DFT results

* Li₃LaAt₆ (C2, no. 5): GGA-PBEsol theoretical widest band gap in the vicinity of the Fermi level 2.708 eV, theoretical E_LUMO − E_HOMO 2.708 eV
* LaZr₂NbO₈ (I4̄, no. 82), neutral Nb-on-Zr antisite (Nb_Zr) (4-fold site), 24-atom host supercell: HSE theoretical widest band gap in the vicinity of the Fermi level 3.506 eV, theoretical E_LUMO − E_HOMO 0.652 eV, total spin magnetic moment of the cell 1 Bohr magnetons, largest local spin magnetic moment μ_spin 0.367 Bohr magnetons
* CsGaSe₂ (C2, no. 5): HSE theoretical widest band gap in the vicinity of the Fermi level 3.457 eV, theoretical E_LUMO − E_HOMO 3.457 eV
* La₂YLu₃O₉ (P3m1, no. 156), Sc dopant on a Lu site (Sc_Lu) (site 2 of 3), sublattice concentration 1/9: HSE theoretical widest band gap in the vicinity of the Fermi level 5.457 eV, theoretical E_LUMO − E_HOMO 5.457 eV
* K₂H₆PbO₆ (R3̄, no. 148): GGA-PBEsol theoretical widest band gap in the vicinity of the Fermi level 2.173 eV, theoretical E_LUMO − E_HOMO 2.173 eV
* Mg₃Nb₆O₁₁ (P3̄m1, no. 164), Sc dopant on a Mg site (Sc_Mg) (4-fold site), sublattice concentration 1/6: HSE theoretical widest band gap in the vicinity of the Fermi level 0.945 eV, theoretical E_LUMO − E_HOMO 0.000 eV
* Cu2CdSnSeTe3 (Cm), Pb substituting for Cu, 1 in 8: DFT-LDA theoretical widest band gap in the vicinity of the Fermi level 0.259 eV, theoretical E_LUMO − E_HOMO 0.000 eV
* HgZnC₄N₄S₄ (P1, no. 1): GW (G₀W₀@r2SCAN) theoretical widest band gap in the vicinity of the Fermi level 4.557 eV, theoretical E_LUMO − E_HOMO 4.557 eV
* CdRh2O4 (I41/amd), Pt substituting for Rh, 1 in 8: SCAN theoretical widest band gap in the vicinity of the Fermi level 1.082 eV, theoretical E_LUMO − E_HOMO 0.000 eV
* RbSO₄F (P1̄, no. 2), P dopant on a S site (P_S), x_P = 25%: HSE (remark: doubtful: the cell isn't fully relaxed) theoretical widest band gap in the vicinity of the Fermi level 3.498 eV, theoretical E_LUMO − E_HOMO 2.210 eV, total spin magnetic moment of the cell 1 Bohr magnetons, largest local spin magnetic moment μ_spin 0.408 Bohr magnetons
* TmAl₃B₄O₁₂ (R32, no. 155), N dopant on an O site (N_O) (site 1 of 3), sublattice concentration 1/24: r2SCAN0 (remark: doubtful) theoretical widest band gap in the vicinity of the Fermi level 5.186 eV
* CsB2TaO6 (Pmn21), Ga substituting for B, 25% Ga: PBE0 theoretical widest band gap in the vicinity of the Fermi level 5.559 eV, theoretical E_LUMO − E_HOMO 5.559 eV
* Ca2SnGeTe4 (P2/m), Sb substituting for Sn, 1 in 4: GGA-PBEsol (remark: doubtful: the cell isn't fully relaxed) theoretical widest band gap in the vicinity of the Fermi level 0.978 eV, theoretical E_LUMO − E_HOMO 0.000 eV
* Cd2Hg3S3Se2 (Imm2), As substituting for Se (site 2 of 2), 1 in 6: HSE theoretical widest band gap in the vicinity of the Fermi level 0.474 eV, theoretical E_LUMO − E_HOMO 0.000 eV
* BaAgAuS2 (C2/m): r2SCAN+rVV10 theoretical widest band gap in the vicinity of the Fermi level 1.085 eV, theoretical E_LUMO − E_HOMO 1.085 eV
* scheelite-type LuVO₄, Sr dopant on a Lu site (Sr_Lu), sublattice concentration 1/4: HSE theoretical widest band gap in the vicinity of the Fermi level 3.448 eV, theoretical E_LUMO − E_HOMO 0.315 eV, total spin magnetic moment of the cell 1 Bohr magnetons, largest local spin magnetic moment μ_spin 0.301 Bohr magnetons [experiment: undoped LuVO4 (I41/amd): band gap 3.87 eV (luminescence excitation spectra)]
* FrCoF₃ (P6₃/mmc, no. 194): HSE theoretical widest band gap in the vicinity of the Fermi level 3.764 eV, theoretical E_LUMO − E_HOMO 3.764 eV, largest local spin magnetic moment μ_spin 2.716 Bohr magnetons
* Sr₄RuGaO₈ (Cmmm, no. 65), neutral interstitial Sr (Srᵢ), 28-atom host supercell: PBE0-1/3 (remark: not the ground state; doubtful) theoretical widest band gap in the vicinity of the Fermi level 3.548 eV
* PbBAsO₅ (P3₁, no. 144), neutral O vacancy defect (Vac_O) (site 3 of 5), 24-atom host supercell: PBEsol0 theoretical widest band gap in the vicinity of the Fermi level 5.397 eV, theoretical E_LUMO − E_HOMO 5.397 eV
* CsPS₃ (Immm, no. 71), Se dopant on a S site (Se_S) (5-fold site), sublattice concentration 1/18: HISS theoretical widest band gap in the vicinity of the Fermi level 3.429 eV, theoretical E_LUMO − E_HOMO 3.429 eV
* HfTi2O6 (P1), neutral Li interstitial, 36-atom cell: HSE theoretical widest band gap in the vicinity of the Fermi level 2.441 eV, theoretical E_LUMO − E_HOMO 1.819 eV, total spin magnetic moment of the cell 1 Bohr magnetons, largest local spin magnetic moment μ_spin 0.708 Bohr magnetons
* Sr₂ScSbO₆ (I4/m, no. 87), Ca dopant on a Sr site (Ca_Sr), sublattice concentration 1/8: HSE theoretical widest band gap in the vicinity of the Fermi level 5.649 eV, theoretical E_LUMO − E_HOMO 5.649 eV
* KAcCl₄ (P4/mmm, no. 123), neutral H interstitial defect (Hᵢ), 24-atom host supercell: HISS theoretical widest band gap in the vicinity of the Fermi level 5.543 eV, theoretical E_LUMO − E_HOMO 5.543 eV, total spin magnetic moment of the cell 1 Bohr magnetons, largest local spin magnetic moment μ_spin 0.910 Bohr magnetons
* Na₂ScSbSe₄ (P2/m, no. 10): r2SCAN+D3(BJ) theoretical widest band gap in the vicinity of the Fermi level 1.537 eV, theoretical E_LUMO − E_HOMO 1.537 eV